Calculated properties

In the lab, unstrained RuAl (Pm-3m) shows a volume of 13.39 Å³/atom (diffraction). When B2 ruthenium monoaluminide (space group Pm-3m) (under biaxial strain of -1.2% in the (001) plane) is calculated with MACE-MPA-0 (machine-learned potential), the volume is 13.4 Å^3/atom.